Q: What does DFT-r2SCAN give for beta-Sn3N4 (space group P63/m) (-3% biaxial strain in the (0001) plane, other dimensions held) (remark: doubtful)?
A: The energy relative to the unstrained cell is 28.03 meV/atom.

Task: estimate the revPBE+D3(BJ) result for GaAl2F9 (space group P-3m1).
Answer: mean electron effective mass 0.94 m_e

Task: estimate the PBE+D3(BJ) result for rhombohedral InGaPSb (space group R3m) (+1.5% biaxial strain in the (0001) plane) (remark: without LO-TO splitting).
Answer: highest zone-center phonon frequency 324 cm-1

Q: What does DFT (LDA) give for a two-dimensional crystal of ordered VS$_{1.5}$Se$_{0.5}$?
A: The density of states within about 0.2 eV of the Fermi level is 0.950 states/eV per atom, the spin polarisation near the Fermi level is -2.45 % and the largest spin moment on one atom is 0.136 μB.

Task: estimate the DFT-PBEsol result for Li2CdSiO4 (space group C2/m) (-1.2% biaxial strain in the (001) plane).
Answer: mean electron effective mass 0.45 m_e

Q: What does EAM (force field) give for orthorhombic Fe$_{7}$Pt$_{8}$Ni (space group Cmmm)?
A: The volume is 12.8 Å³/atom.

Task: estimate the DFT-r2SCAN result for tetrataenite (NiFe).
Answer: net magnetic moment 1.76 μB/atom
Experiment gives Fe0.5Ni0.5 (alloy, Fm-3m) a saturation moment per atom of 1.65 μB (magnetisation).

Q: What does PBE+U give for trigonal silver pyrovanadate (Ag$_{4}$V$_{2}$O$_{7}$) (space group P$\bar{3}$m1)?
A: The lattice constant a is 5.851 Å and the lattice constant c is 7.687 Å.

Q: What does DFT-r2SCAN give for trigonal InGaAlP$_{3}$ (space group P3m1) (+1% biaxial strain in the (0001) plane)?
A: The volume is 22.5 Å³/atom.

Task: estimate the DFT-r2SCAN result for LuNi2Si2 (space group I4/mmm).
Answer: density of states within about 0.2 eV of the Fermi level 0.560 states/eV per atom

Q: What does DFT (LDA) give for 3R-molybdenum(IV) selenide (-3% biaxial strain in the (0001) plane)?
A: The energy relative to the unstrained cell is 27.04 meV/atom and the mean in-plane stress, positive in tension is -7.653 GPa.

Task: estimate the rSCAN result for tetragonal ordered Sc$_{0.5}$Al$_{0.5}$N (space group P4/mmm) (+2% uniaxial strain along [100]).
Answer: lowest optical phonon at the zone centre (negative if imaginary) 76.36 cm⁻¹